Simulation summary

Crystal; Symmetry; Case; Method; Remark; Result; experiment
PbGeP₂; I4̄2d, no. 122; same cell size and shape as CdGeP₂; r2SCAN-L; -; DOS within ~0.2 eV of EF 0.240 states/eV per atom; -
Lu₂Cu₂SrPbSe₆; Amm2, no. 38; -; HSE06; -; calculated band-gap energy 2.17 eV; -
ErTiSi; P4/nmm; +2.4% biaxial strain in the (110) plane; r2SCAN; doubtful: the cell isn't fully relaxed; volume per atom 21.2 Å³ per atom; -
LuFe₂CoC; P4/mmm, no. 123; -; rVV10; doubtful: the result may owe much to the strain of another method's geometry; magnetization M 0.40 Bohr magnetons per atom; -
SiF₄ (tetrafluorosilane); I4̄3m, no. 217; -; HSE06+D3; -; calculated band-gap energy 10.25 eV; -
ordered Cs₀.₅Rb₀.₅BaP; P4̄m2, no. 115; -; HSE06; -; "calculated Eg (direct) 1.539 eV; shear modulus (VRH average) 7.38 GPa; E_VRH 19.99 GPa; elastic tensor component C11 33.24 GPa; elastic tensor component C12 23.33 GPa; elastic tensor component C13 12.31 GPa"; -
Mg4ZnSeTe4; Cm; +2.25% biaxial strain in the (001) plane, other dimensions held; r2SCAN; -; calculated Eg (direct) 2.439 eV; -
MgB4; Pnma; +1.2% biaxial strain in the (100) plane; r2SCAN; -; volume per atom 9.0 Å³ per atom; unstrained MgB4 (Pnma): volume 9.04 Å³/atom (diffraction)
Ru₃NiAl₄; Cmmm, no. 65; -; LDA; -; calculated band-gap energy 0.00 eV; -
Sn₅C₃Ge₂; P3m1, no. 156; -; rev-vdW-DF2; -; DOS within ~0.2 eV of EF 0.171 states/eV per atom; -
Au₇Si; Fm3̄m, no. 225; -; PET-OMat-S (machine-learned potential); -; volume per atom 17.7 Å³ per atom; -
NbW₈; I4/mmm, no. 139; (001) in-plane biaxial strain of +3%, no out-of-plane cell relaxation; r2SCAN; -; "DOS within ~0.2 eV of EF 0.373 states/eV per atom; E_strained − E_unstrained 58.92 meV per atom; average in-plane stress (tensile positive) 18.44 GPa"; -